Calculated properties

Q: What does LDA give for a substitutional Pd dopant in face-centered cubic metallic silver (site fraction 1/27)?
A: The lattice parameter a is 3.998 Å, the average nearest-neighbor distance at the 12-coordinate dopant site is 2.816 Å and the atomic volume change ΔΩ/Ω0 is -0.442 %.

Task: estimate the PBEsol result for Si3GeSn2 [P3m1].
Answer: lattice parameter a 4.128 Å and unit-cell edge length c 10.16 Å

Q: What does PBE give for C substituting for N (next to 1 Ge and 2 Si) in Ge3Si3N8 [P-6] (1 in 24)?
A: The lattice parameter a is 7.909 Å, the unit-cell edge length c is 3.030 Å, the average nearest-neighbor distance at the 3-coordinate dopant site is 1.863 Å and the atomic volume change ΔΩ/Ω0 is 0.885 %.

Task: estimate the PBEsol result for Ag2NiSn [P4/nmm, #129].
Answer: lattice parameter a 4.216 Å, unit-cell edge length c 7.257 Å, mass density 10.12 g/cm^3, mean nearest-neighbour distance 2.692 Å and shortest interatomic distance d_min 2.600 Å

Q: What does r2SCAN give for Al incorporated on the Mg sublattice in CuMgSn [F-43m, #216] (site fraction 1/8)?
A: The lattice parameter a is 6.157 Å, the average nearest-neighbor distance at the 4-coordinate dopant site is 2.588 Å and the atomic volume change ΔΩ/Ω0 is -0.935 %.

Task: estimate the PBEsol result for GePb [P3m1, #156].
Answer: lattice parameter a 3.923 Å, unit-cell edge length c 11.89 Å, mass density 8.796 g/cm^3, mean nearest-neighbour distance 2.795 Å and shortest interatomic distance d_min 2.548 Å

Q: What does PBEsol give for AlCu [P4/mmm, #123]?
A: The lattice parameter a is 2.835 Å, the unit-cell edge length c is 3.236 Å, the mass density is 5.778 g/cm^3, the mean nearest-neighbour distance is 2.576 Å and the shortest interatomic distance d_min is 2.576 Å.
As measured, AlCu (η, C2/m) has a density of 5.31 g/cm³.

Task: estimate the PBE result for Zn incorporated on the Cu sublattice in chalcopyrite copper indium disulfide (site fraction 1/8).
Answer: lattice parameter a 5.608 Å, unit-cell edge length c 11.31 Å, average nearest-neighbor distance at the 4-coordinate dopant site 2.386 Å and atomic volume change ΔΩ/Ω0 1.609 %

Q: What does PBE give for Pb incorporated on the In sublattice (site 2 of 2) in AlGaIn2Sb4 [P3m1, #156] (site fraction 1/8)?
A: The lattice parameter a is 4.551 Å, the unit-cell edge length c is 15.01 Å, the average nearest-neighbor distance at the 4-coordinate dopant site is 2.959 Å and the atomic volume change ΔΩ/Ω0 is 1.080 %.

Q: What does r2SCAN give for Ga substituting for Fe (site 6 of 6) in Fe6CoPdNi2 [P4mm] (8.33% Ga)?
A: The lattice parameter a is 2.665 Å, the unit-cell edge length c is 16.90 Å, the average nearest-neighbor distance at the 14-coordinate dopant site is 2.695 Å and the atomic volume change ΔΩ/Ω0 is 0.557 %.

Q: What does PBEsol give for MgO5Zn4 [Cm, #8]?
A: The lattice parameter a is 10.69 Å, the unit cell dimension b is 3.234 Å, the unit-cell edge length c is 7.889 Å, the mass density is 5.129 g/cm^3, the mean nearest-neighbour distance is 1.969 Å and the conventional unit cell angle β is 119.7 deg.

Q: What does PBEsol give for Cd incorporated on the Ga sublattice (4-fold site) in AlGaO3 [Cm, #8] (site fraction 1/6)?
A: The lattice parameter a is 12.27 Å, the unit cell dimension b is 3.002 Å, the unit-cell edge length c is 5.762 Å, the average nearest-neighbor distance at the 4-coordinate dopant site is 2.066 Å and the atomic volume change ΔΩ/Ω0 is 3.241 %.

Task: estimate the PBEsol result for Al substituting for Cu in Ni2Cu2N [P4/mmm] (12.5% Al).
Answer: lattice parameter a 3.788 Å, unit-cell edge length c 3.638 Å, average nearest-neighbor distance at the 2-coordinate dopant site 1.961 Å and atomic volume change ΔΩ/Ω0 0.846 %

Task: estimate the PBE result for tetragonal silver gallium disulfide.
Answer: lattice parameter a 5.771 Å and unit-cell edge length c 10.62 Å
In experiments on AgGaS2 (I-42d), a = 5.74, c = 10.26 Å (powder XRD).

Task: estimate the PBE result for Si8TaW3 [Fmmm, #69].
Answer: lattice parameter a 6.479 Å, unit cell dimension b 6.487 Å and unit-cell edge length c 15.90 Å

Task: estimate the PBEsol result for Cu incorporated on the Cd sublattice in cadmium diphosphide [I4_122, #98] (site fraction 1/8).
Answer: lattice parameter a 7.592 Å, unit-cell edge length c 4.378 Å, average nearest-neighbor distance at the 4-coordinate dopant site 2.362 Å and atomic volume change ΔΩ/Ω0 -3.310 %